Calculated properties

1. LaCu₁₁Ga (space group C2/m, No. 12): r²SCAN volume 13.6 Å³ per atom
2. Bi₂CrO₄(SeO₄)₂ (space group C2/c, No. 15): r²SCAN+rVV10 volume 14.8 Å³ per atom
3. GdGe16PTe30 (space group P1): r²SCAN+rVV10 volume 32.9 Å³ per atom
4. Tl₇Ru₈O₂₈ (space group R3̄m, No. 166): r²SCAN volume 12.3 Å³ per atom
5. Mn₃Ru₅OsSn₃ (space group P3m1, No. 156): r²SCAN volume 15.0 Å³ per atom
6. TlBiGe₂O₆ (space group P1̄, No. 2): r²SCAN volume 15.5 Å³ per atom
7. LiTmZrSe₄ (space group P4₁22, No. 91): r²SCAN+rVV10 volume 25.3 Å³ per atom
8. GeSi8 (space group P21/m): r²SCAN+rVV10 volume 20.8 Å³ per atom
9. Cs₃Y₂I₉ (space group P6₃/mmc, No. 194): r²SCAN volume 48.4 Å³ per atom [observed: volume = 46.51 Å³/atom (diffraction)]
10. Zn3PCl2F (space group Pm): r²SCAN volume 21.3 Å³ per atom
11. Sc2Ga2Al5 (space group P4/mmm): r²SCAN volume 17.3 Å³ per atom
12. Ba₇Ca₈ZnO₁₆ (space group P2₁, No. 4): r²SCAN0 volume 17.0 Å³ per atom
13. Cs₂AgInCl₆ double perovskite (space group Fm3̄m, No. 225): HSEsol volume 28.1 Å³ per atom [observed: volume = 28.68 Å³/atom (213 K, diffraction)]
14. Ti₅V₇O₂₈ (space group R3, No. 146): r²SCAN+U volume 15.9 Å³ per atom
15. TiCuAl₂ (space group P4/mmm, No. 123): r²SCAN volume 14.4 Å³ per atom
16. NdNiBN (space group P4/nmm, No. 129): r²SCAN+rVV10 volume 12.3 Å³ per atom
17. KZr2Ir2Pt2AlAs2 (space group R-3m): r²SCAN volume 19.7 Å³ per atom
18. ordered Sr₀.₅Ca₀.₅O (space group P4/mmm, No. 123): r²SCAN0 volume 15.4 Å³ per atom
19. Na₂BaAl₄Si₄ (space group I4/mmm, No. 139): r²SCAN volume 21.7 Å³ per atom
20. Zr₅HgCdPbB₈ (space group P3m1, No. 156): r²SCAN volume 13.6 Å³ per atom
21. Sc₃Ir₂Au₂ (space group I4/mmm, No. 139): r²SCAN volume 17.3 Å³ per atom
22. TaMn₄Cu₂₇ (space group R3m, No. 160): r²SCAN volume 12.0 Å³ per atom
23. Nb₃₁C₃₂ (space group Pm3̄m, No. 221): r²SCAN volume 11.4 Å³ per atom
24. LiPt4CuZnAl (space group P4/mmm): GGA-PBEsol volume 13.5 Å³ per atom
25. TiCo₅ (space group P4/mmm, No. 123): r²SCAN volume 11.3 Å³ per atom
26. Sc₂Co₃Ge (space group P6₃/mmc, No. 194): r²SCAN volume 14.4 Å³ per atom
27. CsKBiS₂ (space group Pc, No. 7): r²SCAN+rVV10 volume 36.2 Å³ per atom
28. ordered Cd₀.₂₅Zn₀.₇₅O (space group I4̄2m, No. 121): r²SCAN+rVV10 volume 12.7 Å³ per atom
29. Mg₃Ga₄Al₂Te₁₂ (space group C2, No. 5): r²SCAN volume 32.8 Å³ per atom
30. Li₈Mn₁₃O₃₂ (space group R32, No. 155): r²SCAN volume 10.0 Å³ per atom
31. Y₃Pd₂ (space group R3̄, No. 148): r²SCAN volume 24.5 Å³ per atom
32. Zn3TeO6 (space group R-3): r²SCAN volume 11.2 Å³ per atom [observed: Zn3TeO6 (C2/c): volume = 11.32 Å³/atom (293 K, diffraction)]